Calculated properties

ZrCoNiSi2 (zirconium cobalt nickel silicide) (space group I-4m2, tetragonal), +2% strain applied along the [001] axis
functional: r²SCAN
remark: without LO-TO splitting
highest-frequency Γ mode without LO–TO splitting: 476 cm^-1

Y2ZrP3 (space group I4/mmm)
functional: r²SCAN
atomic volume: 21.2 Å3/atom

GeBi2SeTe3 (space group R3m, rhombohedral), biaxial ε∥ = +3.6%, (11-20) plane
functional: BEEF-vdW
lowest zone-centre optic mode frequency (negative when imaginary): 20.18 cm^-1

ordered AlP0.25As0.75 (space group I-42m, tetragonal)
functional: GGA-PBEsol
K0: 76 GPa

Fr2ScInI6 (francium scandium indium iodide) (space group Fm-3m, cubic)
functional: HSE
atomic volume: 48.4 Å3/atom

BaNi2Sn2O7 (barium nickel tin oxide) (space group I4/mmm, tetragonal)
functional: r2SCAN+rVV10
remark: not the ground state
maximum spin magnetic moment on a single atom: 1.694 μB

intermetallic Mg5Li (space group P-62m, hexagonal)
functional: PET-OMAD-S (machine-learned potential)
ΔEf: -0.02 eV atom⁻¹

3C-SiC (space group F-43m), +0.5% biaxial strain in the (110) plane
functional: r²SCAN
atomic volume: 10.4 Å3/atom
lab value: unstrained SiC (F-43m): volume 10.35 Å³/atom (diffraction)

BaCa2SrNb2O9 (space group P-3m1, trigonal)
functional: r2SCAN+D3(BJ)
mean electronic dielectric constant ε∞: 3.710
isotropically averaged refractive index n(λ → ∞): 1.926
ne − no: -0.171

intermetallic TaPd (space group P4/nmm, tetragonal)
functional: mBEEF
ΔEf: -0.39 eV atom⁻¹

LaY3Sb2Se2 (space group Pm, monoclinic), biaxial ε∥ = -1.5%, (100) plane
functional: vdW-DF-cx
atomic volume: 27.0 Å3/atom

B2 CoHf (space group Pm-3m), on the lattice of CoIn
functional: optPBE-vdW
remark: without LO-TO splitting
highest-frequency Γ mode without LO–TO splitting: 174 cm^-1

NaAsTi2O6 (space group C2/m, monoclinic)
functional: r2SCAN+D3(BJ)-ATM
ΔEf: -2.45 eV atom⁻¹

intermetallic Mg2Hf2Pd (space group I4/mmm, tetragonal)
functional: r²SCAN
atomic volume: 20.3 Å3/atom

ordered LiAlS0.5Se1.5 (space group C2, monoclinic)
functional: GGA-PBEsol
me*: 0.41 mₑ

YZnNS (space group R-3m, rhombohedral)
functional: DD-RSH-CAM
calculated Eg^dir: 2.120 eV

Ca3S2Te (space group P-3m1, trigonal)
functional: PBEsol+D3(BJ)
K0: 58 GPa

HfNb3O6 (hafnium niobium oxide) (space group R-3, rhombohedral)
functional: GGA-PBEsol
ΔEf: -2.72 eV atom⁻¹

BaCrF6 (barium chromium fluoride) (space group R-3m, rhombohedral), biaxial ε∥ = -0.5%, (0001) plane
functional: MVS
calculated Eg: 0.00 eV

ordered Cs0.5Rb0.5SbF4 (space group C2, monoclinic)
functional: r²SCAN
me*: 1.33 mₑ

orthorhombic GdScO3, -3% strain applied along the [001] axis
functional: r²SCAN
remark: without LO-TO splitting
highest-frequency Γ mode without LO–TO splitting: 672 cm^-1
lab value: unstrained GdScO3 (Pnma): highest zone-centre phonon 669 cm⁻¹ (single crystal, polarized Raman scattering at room temperature)

Mg2C3 (magnesium carbide) (space group C2/m, monoclinic), biaxial ε∥ = +1.5%, (100) plane
functional: GGA-PBEsol
remark: without LO-TO splitting
highest-frequency Γ mode without LO–TO splitting: 1714 cm^-1

Zr2GeSnO8 (space group I-4)
functional: HSE06+BSE
binding energy of the lowest Q = 0 exciton: 0.576 eV
energy of the lowest optically active exciton: 4.921 eV
n_BSE(589 nm): 2.223

intermetallic Mg5TiSn2 (space group C222, orthorhombic)
functional: SOGGA
electronic density of states near the Fermi level (within about 0.2 eV): 0.613 states/eV per atom
spin polarisation in the vicinity of the Fermi level: -3.63 %
maximum spin magnetic moment on a single atom: 0.593 μB

In5Al2As4P3 (space group R3m, rhombohedral)
functional: r²SCAN
directional harmonic mean hole mass ⟨1/mh*⟩⁻¹: 0.182 mₑ

RbAgPtF6 (rubidium silver platinum fluoride) (space group P312, trigonal)
functional: GGA-PBEsol
remark: without LO-TO splitting
highest-frequency Γ mode without LO–TO splitting: 566 cm^-1

intermetallic CaLaCoGa (space group F-43m, cubic)
functional: HSE
remark: not the ground state
calculated Eg: 0.00 eV

RbSrCO3F (space group P-6m2, hexagonal), biaxial ε∥ = +2%, (10-10) plane
functional: r2SCAN+D3(BJ)-ATM
lowest zone-centre optic mode frequency (negative when imaginary): 81.78 cm^-1
mean electronic dielectric constant ε∞: 2.293
isotropically averaged refractive index n(λ → ∞): 1.514

Mg2BeHgZn2Te4S2 (space group P1)
functional: r²SCAN
atomic volume: 26.6 Å3/atom

ordered Mg0.5Zn0.5S0.75Te0.25 (space group Amm2, orthorhombic), -2.4% strain applied along the [010] axis
functional: GGA-PBEsol
lowest zone-centre optic mode frequency (negative when imaginary): 42.74 cm^-1

Li2SnO3 (space group Cmmm), +1.2% uniaxial strain along [100]
functional: rigid-ion Morse (force field)
lowest zone-centre optic mode frequency (negative when imaginary): 190.4 cm^-1

intermetallic Zr4AuCu (space group I422, tetragonal)
functional: EAM (force field)
lowest zone-centre optic mode frequency (negative when imaginary): 59.75 cm^-1